First-principles data

r2SCAN+U gives CaFeSn(PO4)3 (R3c) a largest atomic moment of 4.05 μB, a magnetisation of 0.00 T and a lead of parallel spins over the best other order of -17 meV per magnetic atom.
r2SCAN predicts that Be2GeSiP4 (Pc) has a volume of 17.1 Å³ per atom.
r2SCAN+rVV10 gives silver monochloride (AgCl) (Pm-3m) a volume of 19.1 Å³ per atom. When AgCl (Fm-3m) is measured, the volume is 21.33 Å³/atom (diffraction).
Boltzmann equation in r2SCAN+U predicts that calcite-type chromium orthoborate (temperature: 300, grain: 20) (remark: without scattering by spins) has a mean lattice thermal conductivity at 300 K by the Boltzmann equation in r2SCAN+U of 49.45 W/(m K), a lattice thermal conductivity in its worst direction at 300 K by the Boltzmann equation in r2SCAN+U of 46.43 W/(m K), a ratio of the best direction's lattice thermal conductivity to the worst's at 300 K by the Boltzmann equation in r2SCAN+U of 1.10 and a mean lattice thermal conductivity in r2SCAN+U at 300 K in grains of 20 nm of 13.1 W/(m K).
r2SCAN gives the (015) surface plane of Au3Hg (Pmma) a surface energy of 0.62 J/m².
r2SCAN gives CoPd2 (Immm) a density of 10.85 g/cm³, an energy above competing phases of 32 meV/atom, a cohesive energy of 4.30 eV/atom and a states at Fermi level of 0.61 per eV per atom.
r2SCAN predicts that the (111) surface plane of tricopper germanide (Cu3Ge) (I4/mmm) has a surface energy of 1.12 J/m².
r2SCAN gives TiTa (P4/nmm) a density of 10.66 g/cm³, an energy above competing phases of 76 meV/atom, a cohesive energy of 6.25 eV/atom and a states at Fermi level of 1.25 per eV per atom.
r2SCAN gives Sn4MoO11 (P-1) a magnetic moment of 0.00 μB per atom.
HSE06, with r2SCAN's spin-orbit correction gives HgCdSi2As4 (I-4) (wavelength: 940, thickness: 600, diameter: 5, bias: 1.2, gap: HSE06, bands: hse06) a theoretical band gap in the photodiode of 0.92 eV.
Boltzmann equation in the hybrid HSE06 gives CrF2 (P42/mnm) (temperature: 300) a mean width of the phonons, as a share of their frequency, at 300 K by the Boltzmann equation in HSE06 of 2.76 % and a share of the lattice thermal conductivity that is tunnelling between modes at 300 K by the Boltzmann equation in HSE06 of 2.54 %.
HSE06 gives Na2CaCrRe2B9P15 (Cm) a theoretical band gap of 0.91 eV.
Boltzmann equation in PET-OMat, on a structure that the potential relaxed and DFT didn't gives Mg4VO5 (R-3m) (temperature: 300) a mean lattice thermal conductivity at 300 K by the Boltzmann equation in a learned potential of 19.36 W/(m K), a lattice thermal conductivity in its best direction at 300 K by the Boltzmann equation in a learned potential of 21.61 W/(m K), a lattice thermal conductivity in its worst direction at 300 K by the Boltzmann equation in a learned potential of 14.86 W/(m K), a ratio of the best direction's lattice thermal conductivity to the worst's at 300 K by the Boltzmann equation in a learned potential of 1.45, a mean lattice thermal conductivity with one isotope of each element at 300 K by the Boltzmann equation in a learned potential of 20.96 W/(m K) and a mean width of the phonons, as a share of their frequency, at 300 K by the Boltzmann equation in a learned potential of 0.90 %.
r2SCAN+rVV10 gives Ta4C3P (P63/mmc) a volume of 12.2 Å³ per atom.
r2SCAN gives ZrTiTe3 (R-3) a volume of 28.3 Å³ per atom.
HSE06 gives PdPtTeSe (P42212) a theoretical band gap of 0.64 eV.
r2SCAN predicts that Ti4SiN3 (R-3m) has a resistivity at 300 K of a square wire 8 nm wide in r2SCAN of 42.6 μΩ cm.
the bands' velocities (r2SCAN, with PBEsol's spin-orbit correction) predicts that Sc4BiS2 (Cmcm) has a plasma energy in r2SCAN of 2.07 eV.
phonons alone in r2SCAN, at 300 K gives Sc2BeSi3 (P6/mmm) (spin-orbit: if heavy) a phonon-limited resistivity at 300 K of 20.53 μΩ cm and a mean free path of electrons at 300 K in r2SCAN, with any correction for spin-orbit coupling of 16.8 nm.
r2SCAN predicts that SrZnTaN3 (Cc) has an electronic permittivity by r2SCAN of 5.57.
r2SCAN predicts that LiInSb4 (Pnma) has a shear modulus of 12 GPa and a Young's modulus of 30 GPa.
r2SCAN predicts that yttrium orthoborate (YBO3) (R-3c) has a density of 4.13 g/cm³, an energy above competing phases of 32 meV/atom and a cohesive energy of 7.11 eV/atom.
HSE06, on the structure from r2SCAN+U, of the electrons alone, at long wavelengths predicts that La2NiTiO6 (P21/m) has a refractive index of 2.215 and a birefringence of 0.061.
r2SCAN+rVV10 gives the (110) surface plane of Sc2Zn2O (Fd-3m) a work function of 2.78 eV.
HSE06 gives K2Cd2W2Te4I3Cl3 (R3) a theoretical band gap of 1.28 eV.
Boltzmann equation in the hybrid HSE06, with Si's mass set to 7 gives GeSi (R-3m) (temperature: 300, mass of: Si, mass: 7.0) a mean lattice thermal conductivity at 300 K by the Boltzmann equation in HSE06, with one element's mass changed of 120.54 W/(m K), a lattice thermal conductivity in its best direction at 300 K by the Boltzmann equation in HSE06, with one element's mass changed of 122.96 W/(m K), a lattice thermal conductivity in its worst direction at 300 K by the Boltzmann equation in HSE06, with one element's mass changed of 115.70 W/(m K), a ratio of the best direction's lattice thermal conductivity to the worst's at 300 K by the Boltzmann equation in HSE06, with one element's mass changed of 1.06, a mean lattice thermal conductivity with one isotope of each element at 300 K by the Boltzmann equation in HSE06, with one element's mass changed of 201.85 W/(m K) and a mean width of the phonons, as a share of their frequency, at 300 K by the Boltzmann equation in HSE06, with one element's mass changed of 0.16 %.
r2SCAN+U gives BaPbFeNbO6 (Aem2) a formation energy of -2.48 eV per atom.
HSE06 gives Li4Al3Ge3Nb5O25 (P1) a theoretical band gap of 3.33 eV.
r2SCAN predicts that SrCa3Sn4O12 (Pm) has a share of the positive part of the expansion at 300 K that modes with a negative Grüneisen parameter cancel, by r2SCAN of 0.00 %, a mean linear thermal expansion at 300 K in the full quasi-harmonic approximation by r2SCAN of 8.4 10⁻⁶/K, a highest thermal expansion in any direction at 300 K by r2SCAN of 12.1 10⁻⁶/K, a lowest thermal expansion in any direction at 300 K by r2SCAN of 1.3 10⁻⁶/K, a thermal expansion along the least expanding axis at 300 K by r2SCAN of 1.3 10⁻⁶/K and a spread of the thermal expansion among the three axes at 300 K by r2SCAN of 10.8 10⁻⁶/K.
r2SCAN+rVV10 gives Na2BiAsS4 (P1) a magnetic moment of 0.00 μB per atom.
r2SCAN gives Os7Ga12Al12 (Pm-3) a volume of 15.3 Å³ per atom.
r2SCAN+rVV10 gives ordered W0.75Mo0.25Se2 (P-6m2) (remark: without LO-TO splitting) a highest zone-center phonon of 355 cm⁻¹.